| Formula | Symmetry | System | Functional | Remark | Result | experiment |
|---|---|---|---|---|---|---|
| Al₇As₂Sb₅ | R3m | ε_[112̄0] = +1%, uniaxial | PBEsol | - | energy difference ΔE with respect to the unstrained lattice 0.687 meV per atom; uniaxial stress σ (positive in tension) 0.803 GPa | - |
| Ba₂LuSbO₆ | Fm3̄m | - | r2SCAN0 | - | calculated smallest valence-to-conduction band gap at the same k-point 6.594 eV | - |
| TaRh2 | Cmcm | - | HSE06 | - | calculated E_gap 0.00 eV | - |
| YScGe₂O₇ | C2 | - | r2SCAN | - | lowest Γ-point phonon frequency excluding acoustic modes (imaginary reported as negative) 91.51 1/cm; direction-averaged optical dielectric constant 3.468; mean long-wavelength refractive index 1.862 | - |
| ThCr2Si2-type LaCo₂Si₂ | - | - | r2SCAN | - | ρ 6.481 g cm⁻³; average nearest-neighbor distance 2.444 Å; lattice parameter a 3.938 Å; c-axis lattice parameter 10.34 Å; mean distance d_avg of the 4 nearest atoms from the Co site 2.269 Å | a = 4.018, c = 10.08 Å (diffraction) |
| Li₂Pb₂S₃ | C2/m | - | PBEsol | doubtful | static εr 37.8 | - |
| SnPb2Si | R3m | - | PBEsol | - | ρ 6.902 g cm⁻³; average nearest-neighbor distance 2.757 Å; lattice parameter a 4.549 Å; c-axis lattice parameter 45.20 Å; mean nearest-neighbour (NN) distance of silicon for a coordination number of 4 2.734 Å; mean nearest-neighbour (NN) distance of lead for a coordination number of 4 2.802 Å | - |
| FrCsAgInCl6 | F-43m | - | HSE06 | doubtful: it includes the strain energy of another functional's geometry | energy relative to the composition-weighted average of Fr₂AgInCl₆ and Cs₂AgInCl₆ in their Fm3̄m forms 0.130 meV per atom | - |
| orthorhombic NiSi | Pnma | ε_[100] = +1%, uniaxial | PBEsol | - | average volume per atom 11.8 Å³/atom | unstrained NiSi (Pnma): volume 12.10 Å³/atom (diffraction) |
| L12 AuNi₃ | - | - | PET-OMat-S (machine-learned potential) | - | heat of formation 0.08 eV per atom | - |
| MgCdZnTe₃ | P2 | - | PET-OMat-S (machine-learned potential) | - | average volume per atom 29.7 Å³/atom | - |
| Mo₂NbIr | P4₂/mmc | - | MS-PBEl | - | average DOS within approximately ±0.2 eV of the Fermi level 1.186 states/eV per atom | - |
| Si₂N₂O | Cmc2₁ | - | r2SCAN | - | lattice parameter a 8.885 Å; b-axis lattice constant 5.501 Å; c-axis lattice parameter 4.856 Å; ρ 2.804 g cm⁻³; average nearest-neighbor distance 1.663 Å | a = 8.871, b = 5.491, c = 4.85 Å (diffraction, on the paper's own axes), density 2.81 g/cm³ (orthorhombic, theoretical density) |
| SrC₂ | C2/m | - | r2SCAN | - | mean distance d_avg of the 9 nearest atoms from the Sr site 2.903 Å | - |
| NbV₂B₆ | P6/mmm | - | PBEsol | - | elastic stiffness coefficient c33 489.1 GPa; elastic stiffness coefficient c44 232.8 GPa; polycrystalline Poisson's ratio ν (Hill average) 0.184; isotropic aggregate VP 10.27 km s⁻¹; transverse elastic wave velocity in the polycrystal 6.389 km s⁻¹; θD from the mean sound velocity 1040 K | - |
| TaWSi₂C₄ | P3m1 | - | PBEsol | - | average DOS within approximately ±0.2 eV of the Fermi level 0.308 states/eV per atom; GH 79.74 GPa; E_VRH 214.1 GPa; elastic stiffness coefficient c11 378.1 GPa; elastic stiffness coefficient c12 124.5 GPa; elastic stiffness coefficient c13 142.2 GPa | - |
| Cu₂HfS₃ | P2₁/m | - | PBEsol | - | directional harmonic mean hole mass ⟨1/mh*⟩⁻¹ 0.463 m_e; GH 28.65 GPa; E_VRH 73.94 GPa; polycrystalline Poisson's ratio ν (Hill average) 0.291; isotropic aggregate VP 3.996 km s⁻¹ | - |
| TaRhFe | P63/mmc | - | r2SCAN | - | average volume per atom 13.7 Å³/atom | - |
| CsRbGeBr4 | I4mm | - | LDA | - | electron effective mass 0.19 m_e | - |
| Sn₄HfS₄Se₆ | P3m1 | - | PET-OMAD-S+D3(BJ) (machine-learned potential) | - | bulk modulus B0 43 GPa | - |
| quartz-type GeO₂ | - | ε_[11̄00] = -0.8%, uniaxial | HSE12s | - | calculated E_gap 5.91 eV | unstrained GeO2 (hexagonal, quartz type, P3121): band gap 6.6 eV |
| Cd₄ZnS₄Te | I4̄m2 | - | Stillinger-Weber (force field) | - | bulk modulus B0 63 GPa | - |
| HfSc₃Ti₄P₄ | I4mm | - | r2SCAN+SOC | - | average volume per atom 16.4 Å³/atom | - |
| TaBiV₂O₁₀ | Amm2 | - | r2SCAN | - | lowest Γ-point phonon frequency excluding acoustic modes (imaginary reported as negative) -52.31 1/cm; direction-averaged optical dielectric constant 5.325; mean long-wavelength refractive index 2.308 | - |
| NaYOsH6 | F-43m | - | LDA | doubtful | directional harmonic mean hole mass ⟨1/mh*⟩⁻¹ 6.822 m_e | - |
| HfMo2SiC4 | P3m1 | - | SevenNet-l3i5 (machine-learned potential) | doubtful: it relaxed to a cell whose proportions differ from the given one's by over 8% | elastic stiffness coefficient c44 15.19 GPa; polycrystalline Poisson's ratio ν (Hill average) 0.422; isotropic aggregate VP 5.891 km s⁻¹; transverse elastic wave velocity in the polycrystal 2.168 km s⁻¹; θD from the mean sound velocity 310.8 K | - |
| Cd₄Hg₂STe₅ | P3m1 | (0001)-plane biaxial strain: +2%, cell clamped out of plane | Stillinger-Weber (force field) | without LO-TO splitting | top zone-centre optical mode 297 1/cm | - |
| BaSiSe3 | C2/m | - | r2SCAN | - | average volume per atom 29.2 Å³/atom | - |
| Sc2VZnN | P4/mmm | - | PBEsol | - | lowest Γ-point phonon frequency excluding acoustic modes (imaginary reported as negative) 121.0 1/cm | - |
| TiSe | P6₃/mmc | ε_[0001] = -1%, uniaxial | PBEsol+D3(BJ) | - | average volume per atom 15.7 Å³/atom | unstrained TiSe (P63/mmc): volume 17.06 Å³/atom (diffraction) |
| Sc3Hf2ZrRu6 | Immm | - | PBEsol | - | heat of formation -0.66 eV per atom | - |
| Ru₇Co | Fm3̄m | - | HSE06 | - | bulk modulus B0 346 GPa | - |